Simulation summary

Th$_2$PaP$_4$ (112) [#122] by r²SCAN -> surface energy 1.24 J/m2
Gd$_3$CuO$_6$ [#2] by r2SCAN+U -> calculated least direct gap 1.26 eV
CaTi$_2$Nb$_4$N$_{10}$ [#8], compare: mixture by RPBE -> band gap in RPBE 0.91 eV
Sr$_2$Mg$_3$Se$_5$ [#12] by a fit to the RPA's screening (on r2SCAN's bands) -> inverse range of the screening 1.22 Å⁻¹
Sc$_2$Fe$_3$Co [#63] by r²SCAN -> mean energy of a set of vacancies 2.79 eV
LaSF [#194] by PBEsol ΔSCF, scaled to measurement -> estimated energy of Ce³⁺'s lowest 4f-5d absorption 2.90 eV
Ag$_2$SiTe$_3$ [#9] by HSE -> calculated least direct gap 1.06 eV, density 5.68 g/cm³
Ni$_3$IrAs$_3$Se$_5$ (100) [#1], no spin by r²SCAN -> surface energy 0.51 J/m2
La$_2$O$_2$(CN$_2$) [#64], (311) face by HSE06, with the vacuum from r2SCAN -> ionisation energy by HSE06 5.58 eV, electron affinity by HSE06 0.74 eV
Nb$_2$FeAl$_3$ [#194] by r²SCAN -> largest atomic moment 2.32 μB, magnetisation 0.00 T, size of the spin polarisation at Fermi level 0.00 %, lead of parallel spins over the best other order -79 meV per magnetic atom
Mn$_2$ScNbO$_6$ [#146] by r2SCAN+U -> bulk modulus 173 GPa
TaSbO$_4$F$_2$ [#12] by HSE -> calculated band gap 5.11 eV
KZn7Pd7NbF48 [P1] by GGA-PBEsol -> magnetic moment 0.00 μB/atom
KNaBi2Ti2O8 [P21], (100) surface, against: CdTe by r2SCAN+rVV10 -> semilocal ionisation energy 4.34 eV, semilocal electron affinity 1.44 eV
NaMg$_2$GaTe$_4$ [#31] by r2SCAN+rVV10 -> volume 33.7 Å³/atom
CuAs2O4 [P42/mbc] by r²SCAN -> volume 14.9 Å³/atom [experiment: volume = 14.69 Å³/atom (diffraction)]
Hf2ZrO6 [P21/c] by r²SCAN -> lowest optical vibration at Γ 63 cm⁻¹, highest vibration at Γ, with the longitudinal shift 804 cm⁻¹
HfGaGe [#63] by GGA-PBEsol -> calculated band gap 0.00 eV
Ni6PtGa [Fm-3m], interstitial H by r²SCAN -> change of the cell's net moment with one H atom added -0.75 μB, net moment lost on adding one H atom 0.75 μB
Ba2Sr4Hf3O10S2 [Cmce], (010) surface by r²SCAN -> surface energy 0.38 J/m2
hexagonal Fe$_2$P by r²SCAN -> bulk modulus 226 GPa [experiment: bulk modulus = 165 GPa (powder)]
Pt$_4$B [#129] by r²SCAN -> magnetic moment 0.00 μB/atom
monoclinic Ga$_2$S$_3$ [#9] by r2SCAN+rVV10, without spin-orbit coupling, at 300 K -> density-of-states mass of the electrons 0.28 mₑ, density-of-states mass of the holes 2.73 mₑ
KTi6Nb3Pb3Sn2 [I4mm] by r2SCAN+rVV10 -> formation energy -0.02 eV/atom
KY$_2$Pt$_6$ [#164] by r²SCAN -> magnetic moment 0.00 μB/atom
Hf$_2$Te$_{13}$ [#12] by r2SCAN+D4 -> formation energy -0.36 eV/atom
Fe7Rh2Ga [P4/mmm] by GGA-PBEsol -> bulk modulus 198 GPa
Zn$_2$SnO$_4$ [#91] by r2SCAN+rVV10 -> magnetic moment 0.00 μB/atom
Y7Cu16GaO32 [P2] by HSE -> calculated band gap 2.06 eV
Ti$_2$NCl$_2$ MXene (0001) by r²SCAN -> work function 4.38 eV
LiMg$_5$Nb$_5$O$_{17}$(SO$_4$) [#9] by r2SCANh -> magnetic moment 0.00 μB/atom
Ta$_3$Be$_2$Si [#63] by r²SCAN -> magnetic moment 0.00 μB/atom